compound	symmetry	case	method	remark	result	experiment
tetragonal Nb1 Ru2 Zr1	P4/mmm	neutral antisite Ru on the Zr sublattice, 32-atom cell, from the pure elements	HSE06	doubtful: it includes the strain energy of another functional's geometry	formation energy 0.4 eV	-
Sc2PAs	R-3m	(11-20) surface, 3.8 Å film	r²SCAN	-	surface energy 1.3 J/m2	-
BaAuIn2Ge	I4mm	neutral In vacancy, 25-atom cell, from the pure elements	BEEF-vdW	doubtful: it includes the strain energy of another functional's geometry	formation energy 0.5 eV	-
tetragonal Al1 Mg1 Pt2	P4/mmm	(110) facet, 10.2 Å film	GGA-PBEsol	-	work function 4.5 eV	-
trigonal Al1 In4 N6 Sc1	P3m1	In-site Cd (site 4 of 4), 1 in 16	TASK	doubtful: the moment doesn't fit the electron count, so bands are partly filled on this k-mesh	net spin moment of the cell 0.750 μB; largest spin moment on one atom 0.182 μB	-
cubic Cs2 F6 Ir1 K1	Fm-3m	-	PET-MAD-S 1.6 (machine-learned potential)	-	bulk modulus 37 GPa	-
Pd4CuAl3	P4/mmm	(110) surface, 6.4 Å film	r²SCAN	-	work function 4.8 eV	-
Fr2RbLuF6	Fm-3m	(110) surface, 10.2 Å film	r2SCAN+D3(BJ)-ATM	-	ionization energy 6.5 eV	-
YbRh2Si2	I4/mmm	neutral Si vacancy, 25-atom cell	OFR2	doubtful	density of states within about 0.4 eV of the Fermi level 0.420 states/eV per atom	-
YIrSi3	I4mm	(100) surface, 4.2 Å film	HSE12s	-	density of states within about 0.2 eV of the Fermi level 0.493 states/eV per atom	-
monoclinic Nb1 O4 V1	C2/m	(001) facet, 12.5 Å film	r²SCAN	-	ionization energy 4.3 eV	-
tetragonal Ho1 Mn2 Si2	I4/mmm	-	SevenNet-l3i5 (machine-learned potential)	-	volume 16 Å³/atom	volume 15.93 Å³/atom (diffraction)
monoclinic Ag1 Na1 Se4 Y2	P2/m	neutral antisite Ag on the Se sublattice (next to 1 Ag, 2 Na and 3 Y), 32-atom cell	DD-r2SCANH	doubtful	net spin moment of the cell 0.000 μB; largest spin moment on one atom 0.000 μB	-
In3Al6BC2	C2/m	-	SevenNet-l3i5 (machine-learned potential)	-	elastic Debye temperature 288.3 K	-
tetragonal As4 Cd2 Ge1 Sn1	I-42m	(100) facet, 8.8 Å film	GGA-PBEsol	-	electron affinity 4.8 eV	-
Ca4 N1 Sn2	-	(001)-oriented film, about 7 Å thick (on the ordered crystal's own axes), with Sr for the outermost Ca	MS-PBEl	-	work function 2.6 eV	-
Hf3 Pt1 S8	-	neutral antisite Pt on the Hf sublattice (site 1 of 2) in a sheet, 36-atom cell, from the pure elements	HSE06	-	formation energy 4.0 eV	-
trigonal C6 Mn2 N6 Ru1	P-31m	neutral antisite Ru on the Mn sublattice, 30-atom cell	r2SCAN+rVV10	-	calculated widest gap near the Fermi level 1.720 eV; calculated gap between filled and empty levels 1.720 eV	-
Ru3Co2Ni2	Cm	(010) surface, 5.1 Å film	BEEF-vdW	doubtful: it includes the strain energy of another functional's geometry	surface energy 2.6 J/m2	-
monoclinic Al4 As5 In4 P3	Cm	neutral antisite In on the Al sublattice (next to 4 As), 32-atom cell, from the pure elements	vdW-DF3-opt2	doubtful: it includes the strain energy of another functional's geometry	formation energy 0.9 eV	-
Ag4Cd2SnPbTe8	Amm2	-	SevenNet-l3i5 (machine-learned potential)	-	volume 36 Å³/atom	-
rhombohedral Ag2 Cu4 Ni1	R3m	(11-20) facet, 5.3 Å film	MACE-MPA-0 (machine-learned potential)	-	surface energy 1.1 J/m2	-
monoclinic Ag4 O12 P2 Ta1 V1	Cm	-	HSE06	doubtful: it includes the strain energy of another functional's geometry	energy of mixing from Ag2VPO6 and Ag2TaPO6 in the C2/m structure 7.929 meV/atom	-
tetragonal Be2 Cd1 Hg1 Te4	I-42m	-	PET-MAD-S 1.6 (machine-learned potential)	-	elastic constant C44 31.31 GPa; highest zone-centre vibration of the computed cell 439.2 cm⁻¹; energy of mixing from CdHg3Te4 and CdBe3Te4 in the I-42m structure 18.23 meV/atom; Poisson's ratio (Hill average) 0.286; longitudinal speed of sound in a polycrystal 3.599 km/s; transverse speed of sound in a polycrystal 1.969 km/s	-